Compound, Symmetry, System, observed, Theory, Result
L12 triiron aluminide, Pm-3m, -, "Fe3Al (Fm-3m): ordered moment 2.14 μB (for Fe, Fe I site), saturation magnetisation 1.4 T", DFT (r2SCAN), largest atomic moment 2.58 μB; magnetisation 1.74 T; size of the spin polarisation at Fermi level 47 %; lead of parallel spins over the best other order 136 meV per magnetic atom
V8MoCr2, C2/m, (42-3) surface, -, DFT (r2SCAN), work function 4.0 eV
ordered Cd0.8Zn0.2Te, I-4, -, "Cd0.8Zn0.2Te (alloy, F-43m): optical gap 1.57 eV (300 K, transmission cut-on energy, optical transmission)", G0W0 with spin-orbit coupling, calculated band gap 1.6 eV
Nb6Mn3O11, P-3m1, -, -, r2SCAN+U, bulk modulus 195 GPa
GaFeMn(103) slab, Pnma, -, -, DFT (r2SCAN), work function 4.4 eV
GaFe3Si2, P6/mmm, -, -, DFT (r2SCAN), mass that the first step takes up as S 10.9 %
GaMnGe, P4/nmm, "double counting: fixed, kelvin: 600", -, r2SCAN+DMFT at 600 K with a fixed double counting, "magnetic ions' share of the states at the poorer edge of the gap by DMFT, taken as 0 if there is no gap or a wide band sets it 0.00 %"
Y2TeSe2, Immm, -, -, r2SCAN+rVV10, shear modulus 24 GPa; Young's modulus 61 GPa
Na2SiTeO6, R3, -, -, the RPA on the volume (on PBEsol's orbitals), volume by the RPA 11.44 Å³ per atom
karrooite (magnesium dititanate), -, -, -, DFT (r2SCAN), net moment 0.0 μB per atom
half-Heusler IrZrAs, F-43m, -, -, hybrid DFT (HSE06), calculated band gap 1.1 eV
Ag6SiF12, P-1, -, -, DFT (r2SCAN), density 5.56 g/cm³; energy above competing phases 13 meV/atom; cohesive energy 3.51 eV/atom
Ba2TeCl2, P-3m1, -, -, DFT (r2SCAN), density 4.20 g/cm³; energy above competing phases 8 meV/atom; cohesive energy 4.40 eV/atom
NbCuO3, C2/m, -, band gap 2.0 eV (approximate value), r2SCANh, calculated band gap 2.0 eV
potassium hydrogen disilicate, C2/m, -, -, diffusion Monte Carlo on cohesion (with LDA's fixed nodes), cohesive energy by diffusion Monte Carlo 5.53 eV per atom
Zn3TeS2(101) slab, Cc, -, -, DFT (r2SCAN), surface energy 0.4 J/m²
CuCoLa3, P-1, -, -, DFT (r2SCAN), bulk modulus 38 GPa
AuCa, Cmcm, -, -, DFT (r2SCAN), density 7.81 g/cm³; energy above competing phases -43 meV/atom; cohesive energy 3.60 eV/atom; states at Fermi level 0.63 per eV per atom
C49-titanium disilicide, -, -, -, DFT (r2SCAN), net moment 0.0 μB per atom
GaCu8, I4/mmm, -, -, DFT (r2SCAN), net moment 0.0 μB per atom
Au3RbCs2As2, R-3m, -, -, r2SCAN+rVV10, density 7.12 g/cm³; energy above competing phases 32 meV/atom; cohesive energy 3.05 eV/atom
alpha-potassium tetrafluoroargentate(II), -, (001) slab, -, DFT (r2SCAN), surface energy 0.3 J/m²
FeMn3, Pmmm, -, -, "r2SCAN+DMFT at 600 K with a fixed double counting, paramagnetic", paramagnet's gap by DMFT 0.0 eV; largest instantaneous local moment along one axis by DMFT 3.09 μB; lasting local moment by DMFT 2.59 μB
Pd3Ni7(510) slab, C2/m, -, -, DFT (r2SCAN), work function 4.7 eV
antiperovskite Co3MgC, Pm-3m, -, -, DFT (r2SCAN), bulk modulus 182 GPa
BeFe, P4/mmm, -, -, DFT (r2SCAN), bulk modulus 159 GPa
RuPSe, P2_1/c, -, -, DFT (r2SCAN), energy of formation -0.5 eV per atom
VAlO3, R-3, -, -, r2SCAN+U, volume 9 Å³ per atom
SnNiY, Pnma, -, volume 20.30 Å³/atom (diffraction), DFT (r2SCAN), volume 20 Å³ per atom
ikunolite (Bi4S3), R-3m, -, -, r2SCAN+rVV10, energy of formation -0.3 eV per atom
Sr3InB3O9, R-3, -, -, DFT (r2SCAN), shear modulus 47 GPa; Young's modulus 119 GPa
ordered MgTe0.5Se0.5, R3m, -, -, DFT (r2SCAN), bulk modulus 42 GPa